First-principles data

With HSE, we obtain for tetragonal AlLiTe2 (space group No. 140) a computed electronic band gap of 1.86 eV.
With LDA, we obtain for GaAl2P3 (space group I-4m2) (+2% biaxial strain in the (001) plane, other dimensions held) a computed electronic band gap of 1.42 eV.
Calculations on tetragonal Zr3GeO8 (space group No. 121) ([001]–[110] shear strain: +0.75%) with r²SCAN yield a computed electronic band gap of 4.60 eV.
With AM05, we obtain for cubic GaZnMg (space group No. 216) a computed electronic band gap of 0.00 eV.
With r²SCAN0, we obtain for rhombohedral ordered In0.5Ga0.5N (space group No. 160) ((0001)-plane biaxial strain: +2%) a computed electronic band gap of 2.08 eV. Experiment gives In0.5Ga0.5N (alloy, wurtzite, P63mc) a band gap of 1.75 eV (film, 295 K, optical absorption).
Calculations on rock-salt AlN ((111)-plane biaxial strain: -1%) with vdW-DF-C09 yield a computed electronic band gap of 4.54 eV. As measured, unstrained AlN (phase not stated) has a band gap of 6.2 eV (298 K, second group's measurement, ±0.1 eV, optical absorption).
With HSE, we obtain for monoclinic ordered Al1.5Ga0.5S2Te (space group No. 8) a computed electronic band gap of 0.84 eV.
Calculations on tetragonal ZnTiZr (space group No. 107) (in the unit cell of ZrTiAg) with PBEsol+DMFT yield a computed electronic band gap of 0.00 eV.